DFT-PBEsol run on Ti2Co3Ga (#166) finished: unit-cell edge length a = 4.781 angstrom, lattice constant c = 11.26 angstrom, ρ_calc = 7.650 g cm⁻³, average nearest-neighbour interatomic distance = 2.463 angstrom
DFT (LDA) run on Ca2HgO3 (#164) (remark: doubtful) finished: orientationally averaged effective hole mass (harmonic average) = 0.759 m₀
SevenNet-0 (machine-learned potential) run on La2Al3LuO9 (#156) finished: wavenumber of the lowest-lying optical phonon at the Brillouin zone centre (negative if imaginary) = -258.3 cm^-1
PET-MAD-S 1.6 (machine-learned potential) run on Au2CuSb (#123) finished: stiffness matrix element C44 = 13.66 GPa, Hill-averaged Poisson ratio = 0.449, longitudinal sound speed in the polycrystalline material = 3.063 km/s, v_t (polycrystal) = 0.929 km/s, Debye temperature from elastic constants = 119.6 K
DFT-r2SCAN run on TlSe-type InGaSe2, (001) in-plane biaxial strain of +2.4% finished: unit-cell edge length a = 8.316 angstrom, lattice constant c = 6.276 angstrom, ρ_calc = 5.242 g cm⁻³, average nearest-neighbour interatomic distance = 2.610 angstrom, minimum distance from Ga to its nearest neighbors = 2.434 angstrom, longest Ga–neighbour distance in the first coordination sphere = 2.434 angstrom; vs lab value: unstrained InGaSe2 (I4/mcm): a = 8.051, c = 6.317 Å (X-ray diffraction)
DFT-r2SCAN run on Ga3PAs2 (#12), C2/m configuration, 50% heteroatomic pairs finished: density of states N(E) averaged over approximately E_F ± 0.4 eV = 0.425 states/eV per atom
r2SCAN+D3(BJ) run on TlGaSSe (P3m1) (remark: without LO-TO splitting) finished: ω_max(Γ) = 289 cm^-1
DFT-HSE06 run on WTa2S2Se2Te2 (#156) finished: calculated bandgap = 0.0 eV
HISS run on Sc3Ag3VS8 (#166), constrained to the Sc3Ag3VSe8 lattice finished: calculated bandgap = 0.0 eV
DFT-PBEsol run on Zr5Si2C3 (#166) (remark: without LO-TO splitting) finished: ω_max(Γ) = 609 cm^-1
DFT-r2SCAN run on Rh5Mn (P4/mmm) (remark: doubtful: it includes the strain energy of another functional's geometry) finished: ΔH_f = 0.0 eV/atom
DFT-r2SCAN run on In4BAs4Sb (#160) finished: atomic volume = 27 A^3/atom
DFT-r2SCAN run on bismuth iridate (#227), (111) in-plane biaxial strain of -0.75% finished: unit-cell edge length a = 10.33 angstrom, ρ_calc = 11.01 g cm⁻³, average nearest-neighbour interatomic distance = 2.073 angstrom, minimum distance from Ir to its nearest neighbors = 2.008 angstrom, longest Ir–neighbour distance in the first coordination sphere = 2.024 angstrom, out-of-plane strain ε_⊥ for the (111) orientation = 0.671 %; vs lab value: unstrained Bi2Ir2O7 (cubic pyrochlore, Fd-3m): a = 10.311 Å (single crystal, 90 K, single-crystal X-ray diffraction)
GAM run on In3B2As5 (#44) finished: atomic volume = 23 A^3/atom
DFT-r2SCAN run on BeMn4Se3Te2 (#44) (remark: not the ground state) finished: ρ_calc = 4.531 g cm⁻³, average nearest-neighbour interatomic distance = 2.548 angstrom, unit-cell edge length a = 4.140 angstrom, unit-cell parameter b = 4.199 angstrom, lattice constant c = 30.40 angstrom, average Mn-site bond length (4 nearest neighbors) = 2.623 angstrom
DFT-PBEsol run on UNiSb (#194) (remark: doubtful: this method may have relaxed the cell to another structure than the given one; without LO-TO splitting) finished: ω_max(Γ) = 164 cm^-1
DFT-PBEsol run on PtRhCo8 (#83), (001) in-plane biaxial strain of +1% finished: atomic volume = 11 A^3/atom
DFT-PBEsol run on Pb3TaTi2O9 (#164) finished: density of states N(E) averaged over approximately E_F ± 0.4 eV = 0.248 states/eV per atom
DFT (LDA) run on manganese diselenide (#164) finished: calculated bandgap = 0.0 eV
DFT (LDA) run on silicon monosulfide (#74) finished: atomic volume = 23 A^3/atom
rVV10 run on C11H7AuIN (#2), under an applied pressure of 4 GPa (remark: doubtful: the cell isn't fully relaxed; without LO-TO splitting) finished: ω_max(Γ) = 3164 cm^-1
DFT-PBEsol run on Tl2NbBr2I4 (#139), constrained to the Cs2NbBr2I4 lattice finished: density of states N(E) averaged over approximately E_F ± 0.2 eV = 0.964 states/eV per atom
DFT-r2SCAN run on CaYIr2Ga (#44) finished: unit-cell edge length a = 4.040 angstrom, unit-cell parameter b = 5.772 angstrom, lattice constant c = 8.645 angstrom, ρ_calc = 9.608 g cm⁻³, average nearest-neighbour interatomic distance = 2.715 angstrom
r2SCAN+rVV10 run on VWMoSe6 (#156), constrained to the NbWMoSe6 lattice finished: calculated bandgap = 0.0 eV